Calculated properties

LiInHf2O6 (space group R3), +1% uniaxial strain along [0001] / PBEsol / average volume per atom: 12.1 Å³/atom
cubic HfO₃Pb / PBEsol+U / average volume per atom: 13.8 Å³/atom; vs observed: HfO3Pb (Pbam): volume 13.97 Å³/atom (diffraction)
scandium bismuth titanium oxide (ScBi₂TiO₆) (space group R3), -3% biaxial strain in the (0001) plane / PBE / average volume per atom: 13.2 Å³/atom
B₂NP (space group R3m), +1% biaxial strain in the (0001) plane / GFN1-xTB (tight binding) / average volume per atom: 9.1 Å³/atom
hafnium lead oxide (HfPbO₄) (space group P4̄m2), at 5 GPa / MACE-MPA-0 (machine-learned potential) / average volume per atom: 11.7 Å³/atom
cubic Ag2O (space group Pn-3m) / CHGNet 0.3.0 (machine-learned potential) / average volume per atom: 19.1 Å³/atom; vs observed: volume 17.98 Å³/atom (diffraction)
Ge5SiN8 (space group F-43m), -3% biaxial strain in the (001) plane / PBE / average volume per atom: 9.6 Å³/atom
rock-salt KCl (space group Fm-3m) / LDA / average volume per atom: 28.0 Å³/atom; vs observed: volume 31.15 Å³/atom (diffraction)
indium phosphide (InP) (space group P4/nmm) / PBE+D3(BJ) / average volume per atom: 21.3 Å³/atom; vs observed: InP (F-43m): volume 25.41 Å³/atom (diffraction)
strontium calcium manganese oxide (SrCaMn₄O₈) (space group Immm) / PBE+U / average volume per atom: 13.6 Å³/atom
tungsten niobium vanadium silicide (WNbVSi₆) (space group P2) / SevenNet-l3i5 (machine-learned potential) / average volume per atom: 13.8 Å³/atom
NiSi (space group P63/mmc), started as wurtzite / GFN1-xTB (tight binding) / average volume per atom: 16.5 Å³/atom; vs observed: NiSi (Pnma): volume 12.09 Å³/atom (diffraction)
MoS₃SeW (space group P3m1), +1% biaxial strain in the (0001) plane / MACE-MPA-0+D3(BJ) (machine-learned potential) / average volume per atom: 18.7 Å³/atom
ordered MoSe₁.₅Te₀.₅ (space group P3̄m1), P-3m1 order with 24% unlike pairs / PET-OMat-S+D3(BJ) (machine-learned potential) / average volume per atom: 20.8 Å³/atom
ordered MoS₁.₂₅Se₀.₇₅ (space group P3m1), +1% biaxial strain in the (0001) plane / r2SCAN+D3(BJ) / average volume per atom: 19.1 Å³/atom
Hf₂O₈SiZr (space group Cmmm) / r2SCAN / average volume per atom: 11.3 Å³/atom
MnO₃Sb (space group C2/c), no spin / PBEsol+U / average volume per atom: 11.2 Å³/atom
O₁₀P₂SbTa (space group P4mm) / MACE-MPA-0 (machine-learned potential) / average volume per atom: 15.4 Å³/atom
gallium aluminum sulfide (GaAlS₃) (space group Cc), +1.5% biaxial strain in the (001) plane / PET-OMat-S (machine-learned potential) / average volume per atom: 23.3 Å³/atom
lithium beryllium arsenide (LiBeAs) (space group P4/nmm), +2.25% biaxial strain in the (110) plane / PBE / average volume per atom: 14.8 Å³/atom; vs observed: unstrained LiBeAs (P4/nmm): volume 14.57 Å³/atom (diffraction)
C54-Si₂Ti, at 3 GPa / SevenNet-l3i5 (machine-learned potential) / average volume per atom: 13.9 Å³/atom; vs observed: Si2Ti (Fddd) at ambient pressure: volume 14.14 Å³/atom (diffraction)
B₈N₇P (space group Pm), -1.6% uniaxial strain along [010] / PET-MAD-S 1.6 (machine-learned potential) / average volume per atom: 6.5 Å³/atom
W3MoO12 (space group P4/mmm), at 6 GPa / LDA / average volume per atom: 13.3 Å³/atom
CNZr₂ (space group R3̄m) / r2SCAN / average volume per atom: 12.6 Å³/atom